Simulation summary

formula, symmetry, case, functional, remark, result, expt.
W2MoSi6, C222, "(001) surface, 13.3 Å film", rSCAN, -, E_vac − E_F 4.32 eV, -
ZrTiH2, P-4m2, "neutral Zr vacancy defect, 32-atom supercell, referenced to the pure elements", DFT-PBE, -, formation energy 2.76 eV, -
InGa2Al3N6, P3m1, "substitutional Ge on the Ga site (site 1 of 2), 1 out of 6", MACE-MPA-0 (machine-learned potential), -, energy of substitution 1.19 eV, -
SrH2, -, "(001) film, about 14 Å thick, with F for the outermost H", PBE+D3(BJ), -, CBM depth below vacuum 0.99 eV, -
SiC, P63/mmc, "neutral Si vacancy defect, supercell of 48 atoms, under carbon-rich conditions", DFT-PBEsol, -, formation energy 3.10 eV, -
Hf3SnS8, P-3m1, "neutral Hf vacancy (site 1 of 2), 36-atom cell", HSE06@PBE, -, calculated largest energy gap near the Fermi level 1.703 eV; calculated E_gap (HOMO-LUMO) 1.703 eV, -
CaF2, Fm-3m, -, DFT-PBEsol, -, one-third of the trace of the high-frequency dielectric tensor 2.318; directionally averaged long-wavelength refractive index 1.522; refractive index difference n_e − n_o 0.000, "electronic permittivity 2.036 (extrapolated from visible refractive index, refractive index dispersion), refractive index 1.433 (powder, at 589 nm, grain immersion); CaF2 (Fm-3m): size of the birefringence 0.0025 (evaporated film, from columnar microstructure, optic axis normal to film)"
WS2, -, "neutral S-on-W antisite in a sheet, 36-atom cell, S-rich", DFT-PBE, doubtful: it includes the strain energy of another functional's geometry, formation energy 3.86 eV, -
C15 YIr2, Fd-3m, -, DFT-PBEsol, -, D(E) averaged from about 0.4 eV below to about 0.4 eV above E_F 0.712 states/eV per atom, -
TiNbB2, Amm2, "neutral B interstitial, 28-atom supercell, referenced to the pure elements", PET-MAD-S 1.6 (machine-learned potential), -, formation energy 2.53 eV, -
HgGeSe2, Pmn21, "(100) surface, film thickness 3.9 Å", DFT-PBEsol, -, average distance from each atom to its closest neighbor 2.484 Å; height difference between the highest and lowest nuclei in the film 3.179 Å; shortest interatomic distance 2.382 Å, -
Ge3SiO8, C2/m, -, MACE-MPA-0+D3(BJ) (machine-learned potential), -, mean atomic volume 9.1 Å3/atom, -
Sc2Ge2Se5, P-3m1, -, DFT (LDA), doubtful: it includes the strain energy of another functional's geometry, ΔH_f -0.98 eV atom⁻¹, -
AgCuF4, P21/c, -, PBE+D3(BJ), -, cell parameter a 5.078 Å; cell parameter along the b axis 5.453 Å; unit cell dimension c 5.729 Å; density 5.202 g cm⁻³; average distance from each atom to its closest neighbor 1.915 Å; conventional unit cell angle β 95.41 deg, -
TiTaRu2, P4/mmm, "(110) surface, film thickness 8.7 Å", DFT-r2SCAN, -, average distance from each atom to its closest neighbor 2.618 Å; height difference between the highest and lowest nuclei in the film 6.782 Å; shortest interatomic distance 2.537 Å, -
La2YSe3, Immm, -, PET-OMAD-S (machine-learned potential), -, mean atomic volume 25.7 Å3/atom, -
alpha-MgCl2, R-3m, "sheet, 2 layers", DFT (LDA), -, CBM depth below vacuum 2.68 eV, -
Pb2ZrTiO6, I4mm, "F substituting for O (site 2 of 3), 16.7% F", DFT-r2SCAN, -, cell parameter a 5.766 Å; unit cell dimension c 8.603 Å; mean distance between the dopant and its 2 nearest neighbours 2.317 Å; volumetric strain based on volume per atom 5.447 %, -
TiBiAlRuO6, R3, -, DFT-r2SCAN, doubtful: it includes the strain energy of another functional's geometry, ΔH_f -2.18 eV atom⁻¹, -
Hg2AsI, R3m, "(11-20) surface, film thickness 6.8 Å", DFT-PBEsol, -, surface energy per unit area 0.10 J m⁻², -
orthorhombic YbH2, -, "(110) surface, film thickness 8.9 Å", DFT-PBEsol, -, height difference between the highest and lowest nuclei in the film 8.695 Å; shortest interatomic distance 2.127 Å, -
GeSiO4, P21/c, "neutral O vacancy defect (next to 2 Ge and 1 Si), 36-atom host supercell", DFT-PBEsol, -, mean outward relaxation of the nearest neighbours around the defect -0.017 Å; maximum displacement of a host atom from its unrelaxed position 0.368 Å, -
Sb2Se3, Pnma, "nanosheet, thickness of 2 layers", rSCAN, -, CBM depth below vacuum 4.22 eV, Sb2Se3 (Pnma): electron affinity 4.15 eV
LiAsSe2, C2/m, "neutral Se vacancy defect (6-fold site), 32-atom supercell, referenced to the pure elements", DFT-PBE, doubtful: it includes the strain energy of another functional's geometry, formation energy 0.82 eV, -
CoPtGeSi, P21, "(100) surface, film thickness 14.3 Å", DFT (LDA), "doubtful: the k-mesh, or the interpolation on it, may be too coarse", D(E) averaged from about 0.2 eV below to about 0.2 eV above E_F 0.544 states/eV per atom, -
YGa3Sc6N10, Pm, -, TPSS, doubtful: it includes the strain energy of another functional's geometry, ΔH_f -1.34 eV atom⁻¹, -
HfSiC2, R3m, "(11-20) surface, film thickness 6.6 Å", DFT-PBEsol, -, surface energy per unit area 1.71 J m⁻², -
Ruddlesden–Popper Sr2FeO3F, -, "substitutional N on the O site (next to 1 Fe), 16.7% N doping", HSE03, -, cell spin magnetic moment 9 μ_B; highest spin moment of any atom 4.163 μ_B, -
CdHg2Zn2Te5, Cm, "(010) surface, film thickness 8.8 Å", DFT (LDA), -, VBM depth below vacuum 5.21 eV, -
Mg2ZnSiO5, Cmme, -, SevenNet-l3i5 (machine-learned potential), -, bulk modulus K 143 GPa, -
Ge5Si3, P3m1, "Al substituting for Ge (site 5 of 5), 1 in 20", MACE-MPA-0 (machine-learned potential), -, energy of substitution 0.23 eV, -
TaMoS4, Pm, -, PBE+D3(BJ), -, mean atomic volume 17.8 Å3/atom, -